Within PET-OMAD-S+D3(BJ) (machine-learned potential), monoclinic Al3As2InN2 [#5] is found to have a polycrystalline shear modulus in the Voigt-Reuss-Hill approximation of 52.57 GPa, a Young's modulus (Voigt–Reuss–Hill average) of 136.9 GPa, an isotropic Poisson ratio (VRH) of 0.302, a polycrystalline P-wave velocity of 6.226 km s⁻¹, a shear sound speed (polycrystalline) of 3.318 km s⁻¹ and a Debye temperature from elastic constants of 435.8 K.

rhombohedral Fe3S8Ta3 [#166] was studied in MACE-MPA-0 (machine-learned potential), where its polycrystalline shear modulus in the Voigt-Reuss-Hill approximation equals 16.09 GPa, its Young's modulus (Voigt–Reuss–Hill average) equals 44.79 GPa, its c11 equals 108.1 GPa, its c12 equals 54.99 GPa, its c13 equals 46.21 GPa and its c33 equals 110.2 GPa.

Within PBE, trigonal CdSSeZn [#156] is found to have a polycrystalline shear modulus in the Voigt-Reuss-Hill approximation of 20.06 GPa, a Young's modulus (Voigt–Reuss–Hill average) of 53.36 GPa, a c11 of 75.04 GPa, a c12 of 38.50 GPa and a c13 of 35.41 GPa.

rutile stannic oxide [#136] was studied in PET-OMAD-S (machine-learned potential), where its polycrystalline shear modulus in the Voigt-Reuss-Hill approximation equals 61.44 GPa, its Young's modulus (Voigt–Reuss–Hill average) equals 165.7 GPa, its c11 equals 194.0 GPa, its c12 equals 178.6 GPa, its c13 equals 136.5 GPa and its c33 equals 387.4 GPa. Experiment gives it a shear modulus of 98 GPa (polycrystal, 293 K), a Young's modulus of 263 GPa (298 K), a C11 of 261.7 GPa (single crystal), a C12 of 177.2 GPa (cassiterite (rutile structure), 298 K), a C13 of 155.5 GPa (single crystal) and a C33 of 449.6 GPa (single crystal).

Within PET-OMAD-S (machine-learned potential), rhombohedral Si13Sn [#146] is found to have a polycrystalline shear modulus in the Voigt-Reuss-Hill approximation of 45.61 GPa, a Young's modulus (Voigt–Reuss–Hill average) of 115.6 GPa, a c11 of 150.2 GPa, a c12 of 52.82 GPa, a c13 of 45.03 GPa and a c33 of 158.6 GPa.

Within PBE+D3(BJ), rocksalt zinc(II) oxide is found to have a polycrystalline shear modulus in the Voigt-Reuss-Hill approximation of 68.08 GPa, a Young's modulus (Voigt–Reuss–Hill average) of 180.9 GPa and an energy relative to zinc blende of 96.28 meV atom⁻¹. When ZnO (P63mc) is measured, the Young's modulus is 123 GPa. When ZnO (zincite, P63mc) is measured, the shear modulus is 44.2 GPa (polycrystal, 298 K, 99% dense, ultrasonic interferometry).

Within PBEsol, NbAs [I41md] (remark: doubtful) is found to have a polycrystalline shear modulus in the Voigt-Reuss-Hill approximation of 91.76 GPa and a c44 of 85.89 GPa.

Within GFN1-xTB (tight binding), rhombohedral Co3PtSi4 [#146] is found to have a polycrystalline shear modulus in the Voigt-Reuss-Hill approximation of 49.87 GPa, a Young's modulus (Voigt–Reuss–Hill average) of 134.3 GPa, a c11 of 221.9 GPa, a c12 of 124.0 GPa, a c13 of 110.5 GPa and a c33 of 186.6 GPa.

tetragonal ordered GaP0.5Sb0.5 [#115] (in the In2PSb lattice) was studied in PBEsol (remark: doubtful), where its polycrystalline shear modulus in the Voigt-Reuss-Hill approximation equals 26.07 GPa, its Young's modulus (Voigt–Reuss–Hill average) equals 53.92 GPa, its c11 equals 55.15 GPa, its c12 equals -0.89 GPa, its c13 equals 3.00 GPa and its c33 equals 53.18 GPa.

ScAl5N6 [R32] was studied in MACE-MPA-0+D3(BJ) (machine-learned potential), where its polycrystalline shear modulus in the Voigt-Reuss-Hill approximation equals 107.1 GPa, its Young's modulus (Voigt–Reuss–Hill average) equals 274.9 GPa, its c11 equals 341.0 GPa, its c12 equals 223.4 GPa, its c13 equals 131.8 GPa and its c33 equals 284.4 GPa.

monoclinic HfN4Sn2 [#6] was studied in PET-OMat-S (machine-learned potential), where its polycrystalline shear modulus in the Voigt-Reuss-Hill approximation equals 39.13 GPa, its Young's modulus (Voigt–Reuss–Hill average) equals 102.6 GPa, its isotropic Poisson ratio (VRH) equals 0.311, its polycrystalline P-wave velocity equals 4.606 km s⁻¹, its shear sound speed (polycrystalline) equals 2.411 km s⁻¹ and its Debye temperature from elastic constants equals 314.6 K.

CoGeTe2 [C2/m] was studied in MACE-MPA-0 (machine-learned potential), where its polycrystalline shear modulus in the Voigt-Reuss-Hill approximation equals 28.68 GPa, its Young's modulus (Voigt–Reuss–Hill average) equals 74.81 GPa, its isotropic Poisson ratio (VRH) equals 0.304, its polycrystalline P-wave velocity equals 3.726 km s⁻¹, its shear sound speed (polycrystalline) equals 1.976 km s⁻¹ and its Debye temperature from elastic constants equals 235.1 K.

tetragonal BaBiMnP [#139] was studied in MACE-MPA-0 (machine-learned potential) (remark: not the ground state), where its polycrystalline shear modulus in the Voigt-Reuss-Hill approximation equals 25.09 GPa, its Young's modulus (Voigt–Reuss–Hill average) equals 59.69 GPa, its c11 equals 66.52 GPa, its c12 equals 10.55 GPa, its c13 equals 16.04 GPa and its c33 equals 70.88 GPa.

Within PET-OMAD-S+D3(BJ) (machine-learned potential), monoclinic CrO6Te [#6] is found to have a polycrystalline shear modulus in the Voigt-Reuss-Hill approximation of 19.54 GPa, a Young's modulus (Voigt–Reuss–Hill average) of 50.27 GPa and an isotropic Poisson ratio (VRH) of 0.286.

orthorhombic AlRuTaTi [#47] was studied in PET-OMat-S (machine-learned potential), where its polycrystalline shear modulus in the Voigt-Reuss-Hill approximation equals 62.16 GPa, its Young's modulus (Voigt–Reuss–Hill average) equals 166.1 GPa, its isotropic Poisson ratio (VRH) equals 0.336, its polycrystalline P-wave velocity equals 5.152 km s⁻¹, its shear sound speed (polycrystalline) equals 2.558 km s⁻¹ and its Debye temperature from elastic constants equals 342.1 K.

Within SevenNet-0 (machine-learned potential), monoclinic AlGaInScSe6 [#8] is found to have a polycrystalline shear modulus in the Voigt-Reuss-Hill approximation of 11.44 GPa, a Young's modulus (Voigt–Reuss–Hill average) of 30.96 GPa, an isotropic Poisson ratio (VRH) of 0.353, a polycrystalline P-wave velocity of 3.160 km s⁻¹, a shear sound speed (polycrystalline) of 1.506 km s⁻¹ and a Debye temperature from elastic constants of 174.7 K.